Simulation summary

CuRhO2 (P63/mmc) (temperature: 300, mass of: Rh, mass: 45.0) was studied in Boltzmann equation in r²SCAN+U, with Rh's mass set to 45, where its fraction of κ_L due to wave-like tunneling at 300 K from the r2SCAN+U Boltzmann transport equation with one element's atomic mass altered equals 0.22 %, its four-phonon scattering fraction for heat-carrying phonons at 300 K (BTE, r2SCAN+U, one element's mass changed) equals 13.7 %, its κ-weighted median phonon MFP at 300 K with mass substitution on one element (Boltzmann transport, r2SCAN with Hubbard U) equals 84.3 nm, its lattice thermal conductivity along the a axis at 300 K from the Boltzmann transport equation using r²SCAN+U, with the mass of one element altered equals 84.69 W m-1 K-1, its r2SCAN+U phonon thermal conductivity in the b direction at 300 K from the Boltzmann transport equation with one element's atomic mass changed equals 84.69 W m-1 K-1 and its κ_L along c at 300 K (r2SCAN+U BTE, modified mass for one element) equals 79.31 W m-1 K-1.

NaGaSb4 (F222) was studied in r²SCAN+rVV10 with independent particles and G0W0's gap, where absorption reaches 1 per μm (remark: by direct transitions alone, 0.30 eV above the indirect gap), where its threshold energy hν for an absorption coefficient of 1 per micron equals 1.34 eV.

CrMo7Te16 (P-6m2) was studied in r²SCAN+rVV10, where its formation energy from the elements equals -0.28 eV/atom.

Within r²SCAN, Cd2ZnBr6 (P-31m) is found to have a mean atomic volume of 29.3 Å3/atom.

Within r²SCAN+U, the (01-1) surface plane of rhodonite (MnSiO3) (P-1) is found to have an IP of 5.90 eV.

Within r²SCAN, MgIn2SnN4 (Pmn21) is found to have a modulus of elasticity in shear of 61 GPa and an elastic modulus of 160 GPa.

Within r²SCAN, the (001) surface plane of ScHf4C5 (I4/m) is found to have a γ_surf of 1.82 J/m2.

Within r²SCAN, cubic La2O3 (Ia-3) (temperature: 300) is found to have a highest principal lattice thermal conductivity (LTC) at 300 K from an r2SCAN phonon BTE calculation of 6.47 W m-1 K-1, an isotopically pure average lattice thermal conductivity at 300 K (r2SCAN, BTE) of 6.49 W m-1 K-1, a four-phonon scattering rate of heat-carrying phonons normalized to their total rate at 300 K (Boltzmann equation, r2SCAN functional) of 3.0 %, a phonon mean free path at 50% cumulative lattice thermal conductivity at 300 K (BTE, r2SCAN) of 96.9 nm, a κ_ph,a (300 K, r2SCAN BTE) of 6.47 W m-1 K-1 and a κ_ph(300 K) parallel to b from the Peierls–Boltzmann equation at the r²SCAN level of 6.47 W m-1 K-1.

Within HSE, γ-TeO2 (P212121) is found to have a high-frequency relative permittivity of 4.09, a frequency of the lowest-lying optic mode at the zone centre of 53 1/cm and a highest Γ-point phonon frequency including LO–TO splitting of 849 1/cm. Experimentally, TeO2 (alpha, tetragonal paratellurite, P41212) has an electronic permittivity of 5.38 (single crystal, along c, 300 K, FT-IR reflectance).

Within r²SCAN+rVV10, ZnIn2GeN4 (I-42m) is found to have a modulus of elasticity in shear of 71 GPa and an elastic modulus of 186 GPa.

Cu2Ta4O11 (Ama2) was studied in r²SCAN, where its mean atomic volume equals 12.4 Å3/atom.

Within r²SCAN, MgIrIn2 (Fm-3m) is found to have a net spin moment of 0.00 μB per atom.

LiTi4Ru6SnSb3 (R3m) was studied in G0W0@r²SCAN (with r²SCAN's spin-orbit coupling added), where its minimum vertical band gap from one-shot GW with spin-orbit coupling equals 0.96 eV and its calculated E_g,dir − E_g (G0W0+SOC) equals 0.31 eV.

Within HSE, NaBiO3 (R3c) is found to have a net spin moment of 0.00 μB per atom.

Within r²SCANh, CdAu2SiS4 (I-42d) is found to have a net spin moment of 0.00 μB per atom.

Within GGA-PBEsol, MgNb6O16 (P-1) is found to have a mean atomic volume of 12.0 Å3/atom.

The (100) surface of MgNb2O4 (Pnnm) was studied in r²SCAN+rVV10, where its γ_surf equals 1.70 J/m2.

Within r²SCAN, MgTaVRhIr2Sb3 (Cm) is found to have a formation energy from the elements of -0.59 eV/atom.

Be2GeO4 (Pnma) (temperature: 300) was studied in r²SCAN, where its highest principal lattice thermal conductivity (LTC) at 300 K from an r2SCAN phonon BTE calculation equals 53.92 W m-1 K-1, its isotopically pure average lattice thermal conductivity at 300 K (r2SCAN, BTE) equals 47.86 W m-1 K-1, its four-phonon scattering rate of heat-carrying phonons normalized to their total rate at 300 K (Boltzmann equation, r2SCAN functional) equals 2.0 %, its phonon mean free path at 50% cumulative lattice thermal conductivity at 300 K (BTE, r2SCAN) equals 167.7 nm, its κ_ph,a (300 K, r2SCAN BTE) equals 35.85 W m-1 K-1 and its κ_ph(300 K) parallel to b from the Peierls–Boltzmann equation at the r²SCAN level equals 43.93 W m-1 K-1.

Within r²SCAN, with a core hole, Ni2Pd3 (P-1) (element: Ni) is found to have an average Ni 2p3/2 binding energy (core-hole method) of 851.55 eV and a range of Ni 2p3/2 core-level binding energies across sites of 0.04 eV.

Within r²SCAN, HfNbBi2 (P21/m) is found to have a ρ_el-ph (T = 300 K, lowest-resistivity direction) of 11.64 μΩ·cm.

Within r²SCAN, the (310) surface plane of joegoldsteinite (MnCr2S4) (remark: may be polar) is found to have a γ_surf of 0.93 J/m2.

Re2RuOs (P-6m2) was studied in r²SCAN, where its net spin moment equals 0.00 μB per atom.

Within GGA-PBEsol, the (11-20) surface plane of Cu37Ga9Si6 (R3m) is found to have a γ_surf of 1.31 J/m2.

LiBa2Bi (Fm-3m) was studied in r²SCANh, where its density equals 5.18 g/cc and its energy relative to competing phases equals 136 meV per atom.

Within TASK, cubic MgO2 is found to have a calculated TASK lowest direct band gap minus fundamental band gap of 0.14 eV.

Within r²SCAN, Cs2NiAs2 (Cmcm) is found to have a formation energy from the elements of -0.55 eV/atom.

MgZnBr4 (P21/c) was studied in r²SCAN, where its κ_ph,a (300 K, r2SCAN BTE) equals 0.79 W m-1 K-1, its κ_ph(300 K) parallel to b from the Peierls–Boltzmann equation at the r²SCAN level equals 0.41 W m-1 K-1, its c-axis κ_lat at 300 K from first-principles Boltzmann transport (r²SCAN) equals 0.70 W m-1 K-1, its phonon mean free path at 50% cumulative lattice thermal conductivity at 300 K (BTE, r2SCAN) equals 15.2 nm, its isotopically pure average lattice thermal conductivity at 300 K (r2SCAN, BTE) equals 0.64 W m-1 K-1 and its four-phonon scattering rate of heat-carrying phonons normalized to their total rate at 300 K (Boltzmann equation, r2SCAN functional) equals 14.0 %.

Within r²SCAN+U, Cu2Pa4O11 (C2/c) is found to have a density of 7.51 g/cc and an energy relative to competing phases of 59 meV per atom.

Within r²SCAN, GdFeNi (Imma) is found to have a density of 9.26 g/cc, an energy relative to competing phases of 65 meV per atom, an atomization energy per atom of 4.59 eV/atom and a N(E_F) of 0.71 per eV per atom.

Ca2SnGeTe4 (Imma) (NSP calculation) was studied in r²SCAN+rVV10, where its formation energy from the elements equals -0.99 eV/atom.

Within an optimally tuned hybrid (PBE-based), Be5Te4S (C2) is found to have an optimally tuned α_SR of 36.5 % and a position variance ⟨r²⟩ − ⟨r⟩² of the tuning Wannier function of 2.90 Å².